Computed values

| Crystal | Symmetry | System | Functional | Remark | Result | experiment |
|---|---|---|---|---|---|---|
| InKTe2 | R-3m, no. 166 | - | r2SCAN+rVV10 | - | volume 33.4 Å³/atom | InKTe2 (I4/mcm): volume = 33.78 Å³/atom (296 K, diffraction) |
| C37Si35 | P-4m2, no. 115 | - | HSE06 | - | formation energy -0.22 eV/atom | - |
| spinel Al2CdS4 | - | (311) face, another cut | r2SCAN+rVV10 | - | surface energy 0.91 J/m2 | - |
| SiO2 | C2 | - | r2SCAN+rVV10 | - | formation energy -3.02 eV/atom | SiO2 (cristobalite): formation enthalpy = -909.5 kJ/mol (298 K, marked uncertain) |
| Al4B4BaO14Pb | P-1, no. 2 | - | r2SCAN | - | bulk modulus 50 GPa | - |
| HfLa2 | I4/mmm, no. 139 | (001) face | r2SCAN+rVV10 | - | surface energy 0.74 J/m2 | - |
| Co3Sn4 | C2/m, no. 12 | (001) face | r2SCAN | - | work function 4.08 eV | - |
| Pb2Sc4GeO12 | P-1 | no spin | r2SCAN | - | volume 11.6 Å³/atom | - |
| WReOs2 | Cmcm | dilute Cu solute | r2SCAN | - | heat of solution of Cu 0.54 eV; heat of solution of Cu at saturation 0.54 eV; change of volume by one atom of Cu -1.8 Å³; excess of the heat at saturation over that from the element 0.00 eV | - |
| B2HMoTeTi4 | I4/mcm, no. 140 | face: (0 0 1) | r2SCAN | - | share of the equilibrium shape on {001} 41 % | - |
| ScPt5Bi2 | I4/mmm | - | r2SCAN | - | net magnetic moment 0.00 μB/atom | - |
| AlHfNi14 | P4/mmm, no. 123 | (101) face | r2SCAN | on the HfNi7 side of (101), N next to Hf, H to Ni | energy of NH3's fragments side by side in r2SCAN -1.59 eV | - |
| C3Nd4O4 | P-1, no. 2 | - | r2SCAN | - | density 6.20 g/cm³ | - |
| CaHf3N5 | Cmcm, no. 63 | - | r2SCAN | - | shear modulus 95 GPa; Young's modulus 243 GPa | - |
| Al2O8SbTa | Imm2, no. 44 | - | r2SCAN+rVV10, averaged at 300 K | - | mean hole mass 1.64 mₑ | - |
| AlLiN4Si2 | Pc, no. 7 | - | HSE06 | - | calculated band gap 6.04 eV | - |
| Ga3Na3Se8Si | P-1, no. 2 | - | HSE06 | - | calculated least direct gap 2.72 eV | - |
| ZrGaAlGe | I-4m2 | - | r2SCAN | - | shear modulus 72 GPa; Young's modulus 176 GPa | - |
| Cu2Fe13Si4 | Cmmm, no. 65 | - | r2SCAN | - | formation energy -0.16 eV/atom | - |
| Ba8LiMg2MnMo4O24 | I4/mmm, no. 139 | - | r2SCAN+U | - | volume 13.3 Å³/atom | - |
| Al2InP3 | Cmc21, no. 36 | silicon atom occupying a phosphorus lattice site (Si_P) | the study of a defect (r2SCAN+rVV10, against HSE06's band edges, with one trapped carrier's self-interaction removed) | - | defect's formation energy in mid-gap, under the growth that favours it 1.35 eV | - |
| F2SZr | Pmma, no. 51 | - | r2SCAN | - | volume 17.5 Å³/atom | - |
| Ag2Nb2O7 | R3m, no. 160 | - | r2SCAN | - | net magnetic moment 0.00 μB/atom | - |
| ordered CuNbSe1.5S0.5 | P21/m, no. 11 | - | r2SCAN+rVV10 | - | formation energy -0.71 eV/atom | - |
| InP2Tl | I-42d, no. 122 | - | r2SCAN | - | volume 26.6 Å³/atom | - |
| Si5O4Se6 | I-4 | - | the study of doping limits (r2SCAN, against HSE06's band edges) | - | p-type doping limit above the valence-band top -1.15 eV | - |
| B6O18PbSr6Zr | R-3, no. 148 | - | r2SCAN+rVV10 | - | calculated band gap 4.19 eV | - |
| Al3Cu3Ni2 | R-3m, no. 166 | - | r2SCAN | - | shear modulus 58 GPa; Young's modulus 155 GPa | - |
| N2O4 | P21/c, no. 14 | - | r2SCAN+rVV10 | - | net magnetic moment 0.00 μB/atom | - |
| Mg2O7V2 | P-3, no. 147 | - | HSE06 | - | calculated least direct gap 3.55 eV | - |
| ordered MoSe0.5S1.5 | Pnma, no. 62 | (001) face | r2SCAN | - | surface energy 0.04 J/m2 | - |
| SiW3Zr2 | P63/mmc, no. 194 | (11-20) face | r2SCAN | - | surface energy 2.64 J/m2 | - |